Simulation summary

We ran r²SCAN0 on UO2 [Fm-3m] and found that its cell parameter a is 5.460 angstrom. Experiment gives it a = 5.47 Å (cubic).

When rhombohedral BiTlS$_{2}$ [R$\bar{3}$m] is calculated with BEEF-vdW, the cell parameter a is 4.188 angstrom and the unit cell dimension c is 22.645 angstrom. Experimentally, it has a = 4.104, c = 21.872 Å (295 K, diffraction).

When marcasite-type RuP$_{2}$ [Pnnm] is calculated with r²SCAN, the cell parameter a is 5.123 angstrom, the lattice parameter b is 5.910 angstrom and the unit cell dimension c is 2.900 angstrom. As measured, it has a = 5.117, b = 5.891, c = 2.871 Å (diffraction, on the paper's own axes).

When NaCl-type YbP is calculated with revTPSS, the cell parameter a is 5.556 angstrom. Experimentally, YbP (Fm-3m) has a = 5.554 Å (NaCl type).

We ran PBE+D3 on wurtzite BeO and found that its cell parameter a is 2.690 angstrom and its unit cell dimension c is 4.370 angstrom. When BeO (P63mc) is measured, a = 2.7, c = 4.384 Å (hexagonal).

We ran B3LYP on cubic PrH$_{2}$ [Fm$\bar{3}$m] and found that its cell parameter a is 5.604 angstrom. Experimentally, PrH2 (Fm-3m) has a = 5.517 Å (fcc).

We ran rVV10 on zinc-blende InSb [F-43m] and found that its cell parameter a is 6.659 angstrom. In experiments on it, a = 6.48 Å (cubic).

We ran LAK on MnPt [P4/mmm] and found that its cell parameter a is 2.926 angstrom and its unit cell dimension c is 3.630 angstrom. Measurements on it find a = 2.726, c = 3.712 Å (diffraction).

We ran r²SCAN+D4 on β-RuP$_{4}$ and found that its cell parameter a is 4.716 angstrom, its lattice parameter b is 7.147 angstrom, its unit cell dimension c is 7.523 angstrom, its α is 111.09 degrees, its β is 90.37 degrees and its lattice angle γ is 100.52 degrees. In experiments on it, a = 4.713 Å (diffraction, on the paper's own axes).

We ran GGA-PBEsol on C14 Laves phase Fe$_{2}$Nb and found that its cell parameter a is 4.706 angstrom and its unit cell dimension c is 7.738 angstrom. Experimentally, Fe2Nb (P63/mmc) has a = 4.838, c = 7.885 Å (C14 Laves, powder XRD).

We ran r²SCAN+D3 on D023 Al$_{3}$Hf and found that its cell parameter a is 3.955 angstrom and its unit cell dimension c is 16.975 angstrom. Measurements on Al3Hf (I4/mmm) find a = 3.98 Å (ZrAl3 type (DO23), slightly Al-rich).

We ran GGA-PBEsol on ZrW2O8 [P213] and found that its cell parameter a is 9.204 angstrom. When it is measured, a = 9.155 Å (302 K, diffraction).